Simulation summary

[DFT-PBE] TaCo2Al (space group P4/mmm): density = 10.48 g/cm³, mean distance to the nearest neighbour = 2.528 Å, lattice constant a = 2.807 Å, lattice constant c = 6.549 Å, mean distance from the Ta site to its 12 nearest neighbours = 2.717 Å
[DFT (r2SCAN)] Cd2PCl (space group P3m1, No. 156): density = 4.315 g/cm³, mean distance to the nearest neighbour = 2.542 Å, lattice constant a = 4.326 Å, lattice constant c = 6.915 Å, mean distance from the Cd site to its first shell of neighbours = 2.493 Å
[PBE+D3(BJ)] Sn2S3Se (space group Cm), Cm order with 33% unlike pairs: density = 4.907 g/cm³, mean distance to the nearest neighbour = 2.604 Å, lattice constant a = 24.36 Å, lattice constant b = 3.706 Å, lattice constant c = 6.411 Å, β of the conventional cell = 105.2 °
[DFT (r2SCAN)] SrCaTiZrO6 (space group F-43m): density = 4.681 g/cm³, mean distance to the nearest neighbour = 2.135 Å, lattice constant a = 8.015 Å, mean distance from the Ti site to its 6 nearest neighbours = 1.945 Å
[DFT-PBE] intermetallic HfV3 (space group P4/mmm, No. 123): density = 8.766 g/cm³, mean distance to the nearest neighbour = 2.663 Å, lattice constant a = 3.115 Å, lattice constant c = 6.468 Å, mean distance from the V site to its 12 nearest neighbours = 2.808 Å
[DFT-PBEsol] FeSbO4 (space group F222, No. 22): density = 5.401 g/cm³, mean distance to the nearest neighbour = 1.985 Å, lattice constant a = 5.474 Å, lattice constant b = 5.476 Å, lattice constant c = 9.914 Å, mean distance from the Sb site to its 6 nearest neighbours = 1.982 Å; vs measured: FeSbO4 (rutile, P42/mnm): density = 6 g/cm³ (powder)
[DFT-PBEsol] Li2TaNbO6 (lithium tantalum niobium oxide) (space group Pmm2, No. 25): density = 5.163 g/cm³, mean distance to the nearest neighbour = 1.934 Å, lattice constant a = 3.913 Å, lattice constant b = 7.826 Å, lattice constant c = 4.029 Å, mean distance from the Li site to its 12 nearest neighbours = 2.686 Å
[DFT-PBEsol] HgMg2Te3 (mercury magnesium telluride) (space group P3m1, No. 156): density = 5.173 g/cm³, mean distance to the nearest neighbour = 2.795 Å, lattice constant a = 4.586 Å, lattice constant c = 11.14 Å, mean distance from the Mg site to its 4 nearest neighbours = 2.791 Å
[DFT (r2SCAN)] Pb3HfTi2O9 (lead hafnium titanium oxide) (space group Cmmm, No. 65): density = 8.936 g/cm³, mean distance to the nearest neighbour = 2.092 Å, lattice constant a = 5.661 Å, lattice constant b = 16.97 Å, lattice constant c = 4.023 Å, mean distance from the Hf site to its 6 nearest neighbours = 2.059 Å
[DFT-PBEsol] 2H-GaP: density = 4.163 g/cm³, mean distance to the nearest neighbour = 2.351 Å, lattice constant a = 3.832 Å, lattice constant c = 6.316 Å, mean distance from the P site to its 4 nearest neighbours = 2.354 Å; vs measured: GaP (P63mc): a = 3.842, c = 6.335 Å (nanostructure, synchrotron X-ray diffraction); GaP (cubic, F-43m): density = 4.1 g/cm³ (293 K)
[PBE+D3(BJ)] InSbSe2Te (space group R3m, No. 160): density = 6.340 g/cm³, mean distance to the nearest neighbour = 2.823 Å, lattice constant a = 4.115 Å, lattice constant c = 27.98 Å, mean distance from the In site to its 6 nearest neighbours = 2.899 Å
[DFT-PBEsol] BaSnCO (space group P3m1, No. 156): density = 5.785 g/cm³, mean distance to the nearest neighbour = 2.224 Å, lattice constant a = 3.784 Å, lattice constant c = 6.574 Å, mean distance from the Sn site to its 4 nearest neighbours = 2.204 Å